According to r2SCAN, InNi₂PdSn₂ (Imma, #74) has a density of states N(E) averaged over approximately E_F ± 0.4 eV of 0.383 states/eV per atom, a frequency of the highest optical mode at Γ in the computed cell of 243.2 cm^-1 and a mixing energy relative to Ni₃InSn₂ and Pd₃InSn₂ in the P6/mmm structure of 24.61 meV per atom. According to AM05, theta-MnN (I4/mmm) (-3% uniaxial strain along [110]) has a density of states N(E) averaged over approximately E_F ± 0.4 eV of 0.475 states/eV per atom and a largest local spin magnetic moment μ_spin of 3.101 μB. Measurements on unstrained MnN (theta-MnN, tetragonally distorted NaCl type, I4/mmm) find an ordered moment of 3.3 μB (for Mn, 300 K, neutron powder diffraction). At the HISS level, PbPt₂Sn (P6̄m2, #187) shows a density of states N(E) averaged over approximately E_F ± 0.4 eV of 0.322 states/eV per atom and a frequency of the highest optical mode at Γ in the computed cell of 188.5 cm^-1. At the HISS level, IrS₂Te (C2/m, #12) shows a density of states N(E) averaged over approximately E_F ± 0.4 eV of 0.220 states/eV per atom. According to HSE06, ordered Sr₀.₇₅Ca₀.₂₅NiC (I4̄2m, #121) has a density of states N(E) averaged over approximately E_F ± 0.4 eV of 0.324 states/eV per atom, a frequency of the highest optical mode at Γ in the computed cell of 768.2 cm^-1 and a mixing energy relative to CaNiC and SrNiC in the P42/mmc structure of 4.313 meV per atom. At the vdW-DF-C09 level, antiperovskite Mn₃NZn shows a density of states N(E) averaged over approximately E_F ± 0.4 eV of 1.021 states/eV per atom, a spin polarisation in the vicinity of the Fermi level of -16.30 % and a largest local spin magnetic moment μ_spin of 2.709 μB. As measured, it has an ordered moment of 0.617 μB (cubic, for Mn, 4.2 K, Mn I site). According to r²SCAN+D3(BJ), SeTeTi (Cm, #8) has a density of states N(E) averaged over approximately E_F ± 0.4 eV of 0.389 states/eV per atom, a frequency of the highest optical mode at Γ in the computed cell of 289.2 cm^-1 and a mixing energy relative to TiTe₂ and TiSe₂ in the P3̄m1 structure of 10.42 meV per atom. According to r2SCAN, Ca₂Cu₂Ga (C2/m, #12) has a density of states N(E) averaged over approximately E_F ± 0.4 eV of 0.473 states/eV per atom. According to r²SCAN+D3(BJ), NbSeTi (P4/nmm, #129) has a density of states N(E) averaged over approximately E_F ± 0.4 eV of 0.613 states/eV per atom. According to r2SCAN, CdPb₃Se₆Sn₂ (Amm2, #38) has a density of states N(E) averaged over approximately E_F ± 0.4 eV of 0.034 states/eV per atom. According to vdW-DF-C09, ordered CaZn₀.₇₅Cd₀.₂₅Si (Imm2, #44) has a density of states N(E) averaged over approximately E_F ± 0.4 eV of 0.268 states/eV per atom. According to r2SCAN, ScNi4In (Cmmm) has a density of states N(E) averaged over approximately E_F ± 0.4 eV of 0.789 states/eV per atom and a frequency of the highest optical mode at Γ in the computed cell of 347.0 cm^-1. According to PBEsol, Ba2SnGe (C2) has a density of states N(E) averaged over approximately E_F ± 0.4 eV of 0.493 states/eV per atom. According to AM05, N₃WZr₂ (C2/m, #12) has a density of states N(E) averaged over approximately E_F ± 0.4 eV of 0.386 states/eV per atom. According to r²SCAN+D3(BJ), HfS₃Se₅V₃ (Pm, #6) (keeping the HfPt₃S₃Se₅ lattice) has a density of states N(E) averaged over approximately E_F ± 0.4 eV of 0.524 states/eV per atom, a spin polarisation in the vicinity of the Fermi level of 68.55 % and a largest local spin magnetic moment μ_spin of 1.438 μB. At the HSE06 level, ordered Ti₂Mg₀.₅Cd₀.₅ (Cmmm, #65) (remark: doubtful: the average over energy may be far from the value at the Fermi level itself, and can even change the other way) shows a density of states N(E) averaged over approximately E_F ± 0.4 eV of 0.416 states/eV per atom. At the HSE06 level, PtSn (P2₁3, #198) shows a density of states N(E) averaged over approximately E_F ± 0.4 eV of 0.304 states/eV per atom. According to PBEsol, AlSc₂Zn (Cmmm, #65) has a density of states N(E) averaged over approximately E_F ± 0.4 eV of 0.635 states/eV per atom. At the LDA level, δ-tungsten mononitride shows a density of states N(E) averaged over approximately E_F ± 0.4 eV of 0.503 states/eV per atom. At the r2SCAN level, Co₄NiPdY₆ (I4/mmm, #139) (-1.2% [100] uniaxial strain) shows a density of states N(E) averaged over approximately E_F ± 0.4 eV of 0.451 states/eV per atom, a spin polarisation in the vicinity of the Fermi level of 21.62 %, a largest local spin magnetic moment μ_spin of 1.356 μB, a ΔE vs. the undeformed cell of 1.067 meV per atom and an applied uniaxial stress (σ > 0 for tension) of -1.467 GPa. At the r²SCAN+SOC level, L10 platinum manganese shows a density of states N(E) averaged over approximately E_F ± 0.4 eV of 0.353 states/eV per atom, a largest local spin magnetic moment μ_spin of 4.014 μB and a largest absolute orbital contribution to an atom's magnetic moment of 0.022 μB. In experiments on it, the ordered moment is 4.3 μB (for Mn, at room temperature). At the r²SCAN+D3(BJ)-ATM level, As₂In₆N₃P (P31m, #157) (under 2 GPa pressure) shows a density of states N(E) averaged over approximately E_F ± 0.4 eV of 0.123 states/eV per atom. At the r²SCAN+rVV10 level, TiMo3Se2Te6 (P3m1) (+1% uniaxial strain along [1-100]) shows a density of states N(E) averaged over approximately E_F ± 0.4 eV of 0.234 states/eV per atom, a ΔE vs. the undeformed cell of 0.876 meV per atom and an applied uniaxial stress (σ > 0 for tension) of 1.143 GPa. At the LDA level, AlMg (Pmmm, #47) shows a density of states N(E) averaged over approximately E_F ± 0.4 eV of 0.412 states/eV per atom, a direction-averaged Drude plasma frequency of 9.604 eV and a ⟨ρλ⟩ (orientational average) of 7.198 10⁻¹⁶ Ω m².